DFT results

CaAcAsH2 (Cmcm); r2SCAN meta-GGA; electron effective mass me* along the b direction: 0.25 m_e; electron mass parallel to the a-axis: 0.44 m_e; electron mass parallel to the c-axis: 0.44 m_e
TlIn2CrCl6 (P21/c); r2SCAN+U+rVV10; computed smallest direct band-gap energy Eg,dir: 1.49 eV; computed band gap with SOC: 1.30 eV
Fe2WO6 (Pnnm); r2SCAN+U; net spin moment: 0.00 μB per atom
Na4CuPd3O8 (C2/m); r2SCAN meta-GGA; NN Cu–O separation: 1.97 Å; NN Pd–O separation: 2.01 Å; NN Na–O separation: 2.24 Å
MgTaMoO6 (P4_2nm); r2SCAN+U; net spin moment: 0.11 μB per atom
Cu2MnSnTe4 (I-42m); r2SCAN+rVV10; net spin moment: 0.00 μB per atom
In9GaBi2 (P4/mmm); r2SCAN meta-GGA; σ_abs/V for a small spherical nanoparticle in water at λ = 400–700 nm: 6.0 μm²/μm³; σ_abs/V for a small spherical nanoparticle in water at λ = 700–1350 nm: 1.3 μm²/μm³
Ba2CaBi2CuF14 (C2/c); HSE06 hybrid DFT; computed smallest direct band-gap energy Eg,dir: 4.61 eV; computed band gap with SOC: 4.60 eV
Mg6InGa (P4/mmm); r2SCAN meta-GGA; perceptual lightness L*: 92; a* (CIELAB colour): 3; b*: 0.00; CIELAB chroma C*: 3
Mg2Hf2Pt3 (R-3m); r2SCAN meta-GGA; unscreened Drude plasma energy: 2.86 eV; lowest unscreened intraband plasma energy over electric-field directions: 2.35 eV; lowest plasmon energy: 13.87 eV; quasi-static Q_LSPR (−ε1/ε2) at 633 nm: 0.21; solar absorptivity of the opaque material: 45 %; visible light transmittance of a 10 nm film: 29 %
BaPt2GaSn (P4/nmm); r2SCAN meta-GGA; ε2^inter(3 eV): 8.8; ε2^inter(5 eV): 6.3
CePd5Al2 (I4/mmm); r2SCAN meta-GGA; net spin moment: 0.10 μB per atom; vs measured: saturation moment per atom 0.25 μB (tetragonal ZrNi2Al5-type, single crystal, in a saturating field, 0.3 K, capacitive Faraday magnetometry)
Ca4ZnIn (C2/c); r2SCAN meta-GGA; average Bader charge of Ca: 1.21 e; average Bader charge of Zn: -1.89 e; average Bader charge of In: -2.94 e
La5Co2Ag (I4/mcm); r2SCAN meta-GGA; NN La–Co separation: 2.97 Å; NN La–Ag separation: 3.42 Å
C13H23ClO (P2_1); r2SCAN+rVV10; formation enthalpy: -0.22 eV atom⁻¹
Hf2Mo3Al4 (Fmmm); r2SCAN meta-GGA; average interband ε₂ between 800 and 2500 nm: 38
CoRhAs (P4/nmm); r2SCAN meta-GGA; relative change in magnetic moment per unit volumetric strain, (dM/M)/(dV/V): 4.78; K: 197 GPa
Mn3Fe (I4/mmm); r2SCAN meta-GGA; plasma energy: 3.00 eV; square root of the mean-square Fermi velocity: 3.04 ×10⁵ m/s; electrical resistivity times electron MFP: 18.5 ×10⁻¹⁶ Ω m²; minimum unscreened plasma frequency: 2.52 eV; maximum plasma frequency: 3.22 eV; ρ0λ along the best axis: 17.2 ×10⁻¹⁶ Ω m²
LaOsGe3 (I4mm); r2SCAN meta-GGA; volume: 20.2 Å³ per atom
NaPr(SeO4)2 (P-1); r2SCAN meta-GGA; average QTAIM atomic volume of Na: 9.4 Å3; average QTAIM atomic volume of Pr: 16.6 Å3; average QTAIM atomic volume of Se: 8.1 Å3; average QTAIM atomic volume of O: 16.1 Å3
VAsO4 (P2_1/c); r2SCAN meta-GGA; number of electrons in occupied 2p states per O atom: 5.0; centre of gravity of the occupied O 2p states with respect to the top of the valence band: -4.89 eV
LaRh2GaSi (I4mm); r2SCAN meta-GGA; formation enthalpy: -1.04 eV atom⁻¹
CuZnSb2 (P-3m1); r2SCAN meta-GGA; σ_abs/V for a small spherical nanoparticle in water at λ = 400–700 nm: 15 μm²/μm³; σ_abs/V for a small spherical nanoparticle in water at λ = 700–1350 nm: 2.2 μm²/μm³
La2AgScTe5 (Cmc2_1); r2SCAN+rVV10; electric field gradient Vzz at Ag: 6.48 ×10²¹ V/m²; (Vxx − Vyy)/Vzz at the Ag site: 0.08; electric field gradient Vzz at Sc: -1.75 ×10²¹ V/m²; (Vxx − Vyy)/Vzz at the Sc site: 0.34; Sc quadrupolar coupling constant CQ (absolute value): 9.33 MHz; highest Sc NQR frequency: 1.98 MHz
Hf2CoRhSb2 (Pm); HSE06 hybrid DFT; computed smallest direct band-gap energy Eg,dir: 1.27 eV; computed band gap with SOC: 1.14 eV; computed smallest direct gap including spin–orbit coupling (SOC): 1.26 eV
SrPr2Al2O7 (I4/mmm); r2SCAN meta-GGA (remark: 4f levels left out); ΔE_hull: 0.0 meV/atom; crystal density: 6.25 g/cc
C13H9CoN5O5 (C2/c); r2SCAN+rVV10; C46: -8.9 GPa
Mg4CuGa (C2/c); r2SCAN meta-GGA; plasma energy: 5.33 eV; square root of the mean-square Fermi velocity: 7.71 ×10⁵ m/s; electrical resistivity times electron MFP: 14.6 ×10⁻¹⁶ Ω m²; minimum unscreened plasma frequency: 4.97 eV; maximum plasma frequency: 5.65 eV; ρ0λ along the best axis: 13.4 ×10⁻¹⁶ Ω m²
NaBiF4 (P4/mmm); r2SCAN meta-GGA; formation enthalpy: -2.75 eV atom⁻¹
CsErP4O12 (P21/c); r2SCAN meta-GGA; bulk-to-shear modulus ratio: 1.61; longitudinal sound velocity: 5.41 km/s; transverse wave speed cT: 3.15 km/s; average speed of sound: 3.50 km/s; ΘD: 439 K; minimal lattice thermal conductivity (k_min): 1.2 W/(m K)
AuIn5Te8 (C2); r2SCAN+rVV10; energy spacing of the two uppermost valence bands: 0.04 eV
Ca(BF4)2 (C2/m); r2SCAN meta-GGA; computed direct-gap volume deformation potential aV: -0.08 eV